Task: estimate the PW91 result for the (11-20) surface of SnGe2SeTe2 (P3m1) (4.2 Å film).
Answer: valence band maximum below the vacuum level 4.8 eV

Q: What does DFT-HSE06 give for ordered AlP<sub>0.5</sub>As<sub>0.25</sub>Sb<sub>0.25</sub>(11-20) (R3m) (slab thickness = 6.1 Å)?
A: The valence band maximum below the vacuum level is 5.6 eV.

Q: What does DFT-PBEsol give for the (010) surface of GeSi5 (Imm2) (17.4 Å film, hydrogen-capped)?
A: The valence band maximum below the vacuum level is 4.5 eV.

Q: What does DFT (LDA) give for InBP<sub>2</sub>(11-20) (R3m) (slab thickness = 5.4 Å)?
A: The valence band maximum below the vacuum level is 4.5 eV.

Task: estimate the DFT-r2SCAN result for Ga<sub>2</sub>AlB<sub>2</sub>P<sub>5</sub>(11-20) (R3m) (slab thickness = 7.2 Å).
Answer: valence band maximum below the vacuum level 5.5 eV

Q: What does B3LYP give for ordered In<sub>0.5</sub>Ga<sub>0.5</sub>As<sub>0.5</sub>Sb<sub>0.5</sub>(11-20) (P3m1) (slab thickness = 10.7 Å)?
A: The valence band maximum below the vacuum level is 5.2 eV.

Task: estimate the DFT-PBE result for ordered Cd<sub>0.8</sub>Hg<sub>0.2</sub>S(11-20) (R3m) (slab thickness = 8.4 Å).
Answer: valence band maximum below the vacuum level 5.9 eV

Task: estimate the PBE+D3(BJ) result for a nanosheet of niobium tungsten rhenium sulfide NbWReS<sub>6</sub> (Cm) (thickness of 2 layers) (remark: doubtful).
Answer: valence band maximum below the vacuum level 5.3 eV

Q: What does r2SCAN+rVV10 give for a nanosheet of tin hafnium oxide SnHfO<sub>3</sub> (R-3) (thickness of 2 layers)?
A: The valence band maximum below the vacuum level is 5.2 eV.

Q: What does PBE+D3(BJ) give for a nanosheet of skippenite (Bi<sub>2</sub>Se<sub>2</sub>Te) (1-layer)?
A: The valence band maximum below the vacuum level is 5.9 eV.

Q: What does HSEsol give for a (110)-oriented film of cadmium germanium arsenide (CdGeAs<sub>2</sub>) (thickness ≈ 8 Å, indices referred to the ordered cell)?
A: The valence band maximum below the vacuum level is 5.4 eV.

Q: What does DFT-PBE give for rhombohedral perovskite cesium germanium bromide(11-20) (slab thickness = 16.0 Å)?
A: The valence band maximum below the vacuum level is 5.6 eV.

Q: What does DFT-HSE06 give for 2H-silicon carbide(10-10) (P6<sub>3</sub>mc) (8.0 Å layer with hydrogen surface passivation)?
A: The valence band maximum below the vacuum level is 5.6 eV.

Task: estimate the DFT-PBEsol result for the (110) surface of Lu2Si2O7 (C2/m) (15.9 Å film).
Answer: valence band maximum below the vacuum level 6.6 eV

Task: estimate the PBE+D3(BJ) result for a nanosheet of CNH<sub>6</sub>F (R3m) (1-layer) (remark: doubtful).
Answer: valence band maximum below the vacuum level 7.8 eV

Task: estimate the revPBE+D3(BJ) result for the (100) surface of copper indium aluminum oxide Cu<sub>3</sub>In<sub>2</sub>AlO<sub>6</sub> (C2/m) (slab thickness = 14.1 Å).
Answer: valence band maximum below the vacuum level 5.6 eV

Q: What does DFT-PBEsol give for PdSeS(100) (Pca2<sub>1</sub>) (slab thickness = 8.8 Å)?
A: The valence band maximum below the vacuum level is 4.9 eV.

Task: estimate the rev-vdW-DF2 result for a sheet of Ge2SSe (P21/m) (2 layers).
Answer: valence band maximum below the vacuum level 4.9 eV
Experimentally, Ge2SSe (alloy, Pnma) has an ionisation energy of 5.6 eV (XPS).

Q: What does DFT-PBE give for the (11-20) surface of RbScO2 (P63/mmc) (4.9 Å film)?
A: The valence band maximum below the vacuum level is 3.0 eV.

Q: What does DFT-PBE give for AlBN<sub>2</sub>(010) (Pmc2<sub>1</sub>) (slab thickness = 5.0 Å)?
A: The valence band maximum below the vacuum level is 5.2 eV.

Q: What does DFT-PBE give for Cd<sub>3</sub>SSe<sub>2</sub>(100) (Imm2) (slab thickness = 6.5 Å)?
A: The valence band maximum below the vacuum level is 5.7 eV.

Task: estimate the DFT-r2SCAN result for the (100) surface of hafnium silicate (HfSiO<sub>4</sub>) (P-42<sub>1</sub>m) (slab thickness = 4.5 Å).
Answer: valence band maximum below the vacuum level 8.5 eV

Task: estimate the DFT-PBE result for B4 zinc oxide(10-10) (slab thickness = 11.4 Å).
Answer: valence band maximum below the vacuum level 5.8 eV
In experiments on it, the ionisation energy is 7.82 eV ((10-10) face).

Q: What does rSCAN give for a nanosheet of cadmium chloride (CdCl<sub>2</sub>) (R-3m) (1-layer)?
A: The valence band maximum below the vacuum level is 8.4 eV.